Simulation summary

Ta$_{2}$Cr$_{2}$O$_{11}$ [R-3m]
functional: r2SCAN+D3(BJ)
remark: doubtful
mean electron mass: 1.12 m_e

PtNi$_{8}$ [I4/mmm], (100) facet, 3.7 Å film
functional: HSEsol
remark: doubtful: the cells may be in different spin or electronic states, so their differences needn't come from the stated change
work function: 4.2 eV

MgZr$_{9}$In$_{2}$ [P4/mmm], neutral $\mathrm{V_{In}}$ defect, 24-atom cell
functional: DFT-PBEsol
density of states within about 0.4 eV of the Fermi level: 1.082 states/eV per atom

RbCo$_{3}$O$_{6}$ [C2/m], (010) facet, 8.4 Å film
functional: DFT-r2SCAN
calculated band gap: 0.3 eV

trivanadium tetrasulfide [P6$_{3}$/m], $\mathrm{Te_{S}}$ defect (4-fold site), 1 in 16
functional: DFT-HSE06
density of states within about 0.4 eV of the Fermi level: 0.268 states/eV per atom

D03-ordered triiron aluminide, $\mathrm{Hf_{Al}}$ defect, 1 in 8
functional: DFT-r2SCAN
lattice constant a: 5.831 Å
mean distance from the doped site to its 8 nearest neighbours: 2.572 Å
change in volume per atom: 2.365 %

beta-Mn$_{3}$Al$_{9}$Si, $\mathrm{Ag_{Mn}}$ defect, 1 in 6
functional: PBEsol+SOC
remark: doubtful: the moment doesn't fit the electron count, so bands are partly filled on this k-mesh
net spin moment of the cell: 4.218 μB
largest spin moment on one atom: 1.041 μB
largest orbital moment on one atom, in size: 0.021 μB

Ir$_{3}$Pt [R-3m], (11-20) facet, 5.5 Å film
functional: DFT (LDA)
remark: doubtful: it includes the strain energy of another functional's geometry
surface energy: 3.7 J/m2

W$_{2}$Ir$_{5}$Pt [Amm2], $\mathrm{Rh_{Ir}}$ defect (site 2 of 3), 1 in 20
functional: DFT-HSE06
density of states within about 0.4 eV of the Fermi level: 0.484 states/eV per atom

Y$_{3}$Cu$_{4}$Si$_{2}$ [C2/m]
functional: PET-OMAD-S (machine-learned potential)
energy of formation: -0.5 eV/atom

Ba$_{3}$In$_{2}$P$_{4}$ [C2/m]
functional: DFT-r2SCAN
mean distance from P to its nearest neighbour: 2.585 Å

ordered Hf$_{0.5}$Ti$_{0.5}$Ni [R-3m], (11-20) facet, 8.3 Å film
functional: r2SCAN+rVV10
density of states within about 0.2 eV of the Fermi level: 0.796 states/eV per atom

magnesium fluoride [Pbcn], $\mathrm{Ag_{Mg}}$ defect, 1 in 8
functional: AM05
remark: doubtful: it includes the strain energy of another functional's geometry
substitution energy: 8.0 eV

Ni$_{3}$In [P6$_{3}$/mmc]
functional: TPSS
remark: doubtful: it includes the strain energy of another functional's geometry
energy of formation: -0.1 eV/atom
experiment: formation enthalpy = -47.1 kJ/mol (at 298 K)

Ru$_{5}$Ni$_{3}$ [P-6m2], (11-20) facet, 4.0 Å film
functional: GAM
density of states within about 0.2 eV of the Fermi level: 1.953 states/eV per atom

SrAgZn2In [Imm2]
functional: optB86b-vdW
remark: doubtful: it includes the strain energy of another functional's geometry
energy of formation: -0.3 eV/atom

Ga2PSb [P3m1]
functional: DFT (LDA)
remark: doubtful: it includes the strain energy of another functional's geometry
energy of formation: -0.2 eV/atom

Co$_{4}$Pt$_{3}$Ni [Immm], (010) facet, 5.6 Å film
functional: DFT-HSE06
remark: doubtful: the cells may be in different spin or electronic states, so their differences needn't come from the stated change
work function: 4.6 eV

Cd4ZnSTe4 [Imm2], (100) surface, 6.7 Å film
functional: DFT-HSE06
remark: doubtful: the cells may differ in a second way, such as a distortion that only some of them made, so their differences needn't come from the stated change
electron affinity: 3.6 eV

MgPt$_{2}$Zn$_{2}$Ga$_{2}$ [R-3m], neutral $\mathrm{Mg_{Ga}}$ defect, 28-atom cell, from the pure elements
functional: DFT-r2SCAN
defect formation energy: -0.1 eV

MnNi$_{6}$Zn [P-6m2], neutral $\mathrm{H_{i}}$ defect, 24-atom cell, from the pure elements
functional: DFT-HSE06
remark: doubtful: it includes the strain energy of another functional's geometry
defect formation energy: -0.1 eV

Cs$_{2}$LiIrBr$_{6}$ [P-3m1]
functional: DFT (LDA)
remark: doubtful: it includes the strain energy of another functional's geometry
energy of formation: -1.4 eV/atom

Cu$_{2}$SiSe$_{3}$ [Cmc2$_{1}$], (100) facet, 5.7 Å film
functional: DFT (LDA)
calculated band gap: 1.3 eV

ordered Hf$_{0.5}$Zr$_{0.5}$In$_{0.5}$Al$_{0.5}$ [P4mm], neutral $\mathrm{Hf_{i}}$ defect, 32-atom cell
functional: HISS
density of states within about 0.4 eV of the Fermi level: 0.460 states/eV per atom